GdO6RhSr3 (R-3c); PBE+U; lattice parameter a 9.891 Å; unit cell dimension c 11.51 Å; vs experiment: a = 9.784, c = 11.42 Å (powder XRD)
KCoAlF6 (Imma); PBE+U; lattice parameter a 7.133 Å; b 7.168 Å; unit cell dimension c 10.20 Å
rhombohedral AlBiO3, uniaxially strained by -1.2% along [0001]; DFT-PBEsol; lattice parameter a 5.382 Å; unit cell dimension c 13.14 Å; density 8.583 g/cm³; average nearest-neighbor distance 1.977 Å; minimum first-shell coordination distance d_min of O 1.887 Å; mean transverse normal strain 0.151 %; vs experiment: unstrained AlBiO3 (R3c): a = 5.375, c = 13.391 Å (powder); unstrained AlBiO3 (perovskite, R3c): density = 8.201 g/cm³ (from unit-cell volume)
Cd2SeTe2Zn (Imm2), ε_biax = +1% in the (100) plane; DFT-r2SCAN; lattice parameter a 4.372 Å; b 4.489 Å; unit cell dimension c 19.02 Å; density 5.556 g/cm³; average nearest-neighbor distance 2.680 Å; minimum first-shell coordination distance d_min of Se 2.538 Å
LiO5TiW (Amm2), uniaxially strained by +0.75% along [001]; DFT-PBEsol; lattice parameter a 10.09 Å; b 3.772 Å; unit cell dimension c 9.781 Å; density 5.686 g/cm³; average nearest-neighbor distance 1.877 Å; minimum first-shell coordination distance d_min of O 1.804 Å
BaCrNiO4 (Pmmn); PBE+U; lattice parameter a 5.973 Å; b 12.24 Å; unit cell dimension c 5.281 Å
K2MnO2 (Ibam); PBE+U; lattice parameter a 6.246 Å; b 10.49 Å; unit cell dimension c 5.607 Å
Sc3InN4 (R-3m), +1.2% uniaxial strain along [1-100]; DFT-PBE; lattice parameter a 3.261 Å; unit cell dimension c 31.33 Å; density 5.317 g/cm³; average nearest-neighbor distance 2.265 Å; minimum first-shell coordination distance d_min of N 2.246 Å; maximum first-shell N–neighbour separation r_max 2.351 Å
WMo (Cmmm); DFT-PBE; lattice parameter a 3.170 Å; b 4.492 Å; unit cell dimension c 4.492 Å; density 14.52 g/cm³; average nearest-neighbor distance 2.749 Å
Fe3K2O6Rb3 (I-42d); PBE+U; lattice parameter a 8.791 Å; unit cell dimension c 14.48 Å
AgCuAl6 (P4/mmm), +0.8% biaxial strain in the (001) plane; DFT (LDA); lattice parameter a 5.608 Å; unit cell dimension c 3.915 Å; density 4.495 g/cm³; average nearest-neighbor distance 2.747 Å; minimum first-shell coordination distance d_min of Cu 2.742 Å; maximum first-shell Cu–neighbour separation r_max 2.804 Å
Ge2InTaTe8 (Cm), uniaxially strained by +1.5% along [010]; PBE+D3(BJ); lattice parameter a 15.21 Å; b 3.977 Å; unit cell dimension c 11.28 Å; density 7.134 g/cm³; average nearest-neighbor distance 2.757 Å; minimum first-shell coordination distance d_min of In 2.830 Å
copper indium ditelluride (C2/m), ε_biax = -0.5% in the (100) plane; DFT-PBE; lattice parameter a 7.186 Å; b 4.129 Å; unit cell dimension c 7.167 Å; density 7.165 g/cm³; average nearest-neighbor distance 2.860 Å; minimum first-shell coordination distance d_min of In 3.066 Å; vs experiment: unstrained CuInTe2 (chalcopyrite, I-42d): density = 6.1 g/cm³
Co4Fe5Pd (P4/mmm), ε_biax = +1% in the (001) plane; DFT-PBE; lattice parameter a 2.825 Å; unit cell dimension c 15.08 Å; density 8.569 g/cm³; average nearest-neighbor distance 2.480 Å; minimum first-shell coordination distance d_min of Pd 2.688 Å; maximum first-shell Pd–neighbour separation r_max 2.825 Å
CaMnO4Sn (Imma); DFT-PBE; lattice parameter a 6.459 Å; b 6.495 Å; unit cell dimension c 9.401 Å; density 4.678 g/cm³; average nearest-neighbor distance 2.136 Å; minimum first-shell coordination distance d_min of Mn 2.191 Å
Cr2F5O (C2); PBE+U; lattice parameter a 8.785 Å; b 5.027 Å; unit cell dimension c 9.408 Å; conventional-cell β 108.9 degrees
BaHf2O6Sn (Pmm2); DFT-PBE; lattice parameter a 4.176 Å; b 8.349 Å; unit cell dimension c 4.201 Å; density 8.039 g/cm³; average nearest-neighbor distance 2.172 Å
defect chalcopyrite cadmium indium selenide; DFT-PBE; lattice parameter a 5.995 Å; unit cell dimension c 11.78 Å; density 5.164 g/cm³; average nearest-neighbor distance 2.644 Å; minimum first-shell coordination distance d_min of In 2.635 Å; maximum first-shell In–neighbour separation r_max 2.638 Å; vs experiment: a = 5.81, c = 11.62 Å (β), density = 5.54 g/cm³ (β)
MnO2S2V (Pm), at 4 gigapascals; DFT-PBEsol; lattice parameter a 4.989 Å; b 2.931 Å; unit cell dimension c 5.023 Å; density 4.568 g/cm³; average nearest-neighbor distance 1.960 Å; minimum first-shell coordination distance d_min of O 1.762 Å
ordered ZnS0.75Te0.25 (Cm), at 8 gigapascals; DFT-PBE; lattice parameter a 14.27 Å; b 3.848 Å; unit cell dimension c 6.616 Å; density 5.005 g/cm³; average nearest-neighbor distance 2.322 Å; minimum first-shell coordination distance d_min of S 2.273 Å
LaP2Ru2 (I4/mmm); DFT-PBEsol; lattice parameter a 4.016 Å; unit cell dimension c 10.57 Å; density 7.850 g/cm³; average nearest-neighbor distance 2.495 Å; vs experiment: a = 4.025, c = 10.662 Å (ThCr2Si2-type tetragonal, powder X-ray diffraction)
ordered Sn0.5Ge0.5 (I-4m2), uniaxially strained by +1% along [110]; DFT-PBEsol; lattice parameter a 5.485 Å; unit cell dimension c 3.015 Å; density 7.007 g/cm³; average nearest-neighbor distance 2.844 Å; minimum first-shell coordination distance d_min of Ge 2.844 Å; maximum first-shell Ge–neighbour separation r_max 3.015 Å
beta-quartz silicon(IV) oxide, uniaxially strained by +2% along [0001]; DFT-r2SCAN; lattice parameter a 5.020 Å; unit cell dimension c 5.655 Å; density 2.425 g/cm³; average nearest-neighbor distance 1.611 Å; minimum first-shell coordination distance d_min of Si 1.611 Å; maximum first-shell Si–neighbour separation r_max 1.611 Å; vs experiment: unstrained SiO2 (high quartz, P6222): a = 4.999, c = 5.457 Å (high-temperature form); unstrained SiO2 (β-quartz, P6222): density = 2533 kg/m³ (high-temperature phase)
FeGa2Te4 (P-42m); DFT-PBE; lattice parameter a 5.975 Å; unit cell dimension c 6.095 Å; density 5.386 g/cm³; average nearest-neighbor distance 2.623 Å; minimum first-shell coordination distance d_min of Te 2.598 Å; maximum first-shell Te–neighbour separation r_max 2.685 Å
ordered Sc0.6In0.4N (I4/mmm); DFT-PBEsol; lattice parameter a 3.213 Å; unit cell dimension c 22.80 Å; density 6.133 g/cm³; average nearest-neighbor distance 2.232 Å; minimum first-shell coordination distance d_min of N 2.185 Å; maximum first-shell N–neighbour separation r_max 2.354 Å
ordered Sn0.5Si0.5O2 (P2_1), uniaxially strained by +1.5% along [010]; DFT-PBE; lattice parameter a 5.289 Å; b 4.929 Å; unit cell dimension c 7.730 Å; density 3.474 g/cm³; average nearest-neighbor distance 1.745 Å; minimum first-shell coordination distance d_min of O 1.631 Å
barium ferroniobate (P4/mmm), ε_biax = +1.6% in the (110) plane; DFT-PBEsol; lattice parameter a 4.006 Å; unit cell dimension c 8.373 Å; density 6.422 g/cm³; average nearest-neighbor distance 2.146 Å; minimum first-shell coordination distance d_min of Ba 2.778 Å; maximum first-shell Ba–neighbour separation r_max 3.021 Å
vacancy-ordered double perovskite cesium hexachlorotungstate(IV) (Fm-3m); DFT-PBE; lattice parameter a 10.57 Å; density 3.726 g/cm³; average nearest-neighbor distance 2.692 Å; vs experiment: a = 10.27 Å (K2PtCl6 type, X-ray powder diffraction)
Ge2NiPd (P2_1/m), ε_biax = +1.5% in the (010) plane; DFT-PBE; lattice parameter a 5.695 Å; b 3.466 Å; unit cell dimension c 6.195 Å; density 8.431 g/cm³; average nearest-neighbor distance 2.427 Å; minimum first-shell coordination distance d_min of Pd 2.531 Å
Ca3PCl3 (Pm-3m); DFT-PBE; lattice parameter a 5.713 Å; density 2.293 g/cm³; average nearest-neighbor distance 2.857 Å; vs experiment: a = 5.683 Å (Mg3NF3 type, powder, X-ray diffraction)
Fe2Ni (I4/mmm), ε_biax = -1.6% in the (001) plane; DFT-PBE; lattice parameter a 2.449 Å; unit cell dimension c 11.25 Å; density 8.388 g/cm³; average nearest-neighbor distance 2.449 Å; minimum first-shell coordination distance d_min of Fe 2.449 Å; maximum first-shell Fe–neighbour separation r_max 2.613 Å
caesium silver indium chloride double perovskite, at 0.5 gigapascals; DFT-PBE; lattice parameter a 10.59 Å; density 3.925 g/cm³; average nearest-neighbor distance 2.814 Å; minimum first-shell coordination distance d_min of Cl 2.561 Å; maximum first-shell Cl–neighbour separation r_max 2.733 Å; volume strain ε_V -1.879 %; vs experiment: Cs2AgInCl6 (cubic double perovskite (elpasolite), Fm-3m) at ambient pressure: a = 10.47 Å (300 K, powder XRD)